Simulation summary

Formula & Space group & Case & observed & Method & Remark & Result \\
\hline
silver & Fm$\bar{3}$m & - & volume 17.06 Å³/atom (diffraction) & PBE+rVV10L & - & volume 17 Å³ per atom \\
InScAsI & P-6m2 & on the lattice of InGaAsI & - & MS2 & doubtful & D(E) averaged from about 0.2 eV below to about 0.2 eV above E$_{F}$ 0.160 states/eV per atom \\
3R-molybdenum disulphide & - & under biaxial strain of +1.5% in the (0001) plane & - & LDA & - & strain energy 6.418 meV/atom; direction-averaged in-plane stress σ$_{ip}$ (positive for tension) 4.239 GPa \\
silver(I,III) oxide & P4$_{2}$/mmc & under biaxial strain of +1.6% in the (001) plane & - & PET-OMAD-S (machine-learned potential) & - & strain energy 1.932 meV/atom; direction-averaged in-plane stress σ$_{ip}$ (positive for tension) 1.403 GPa \\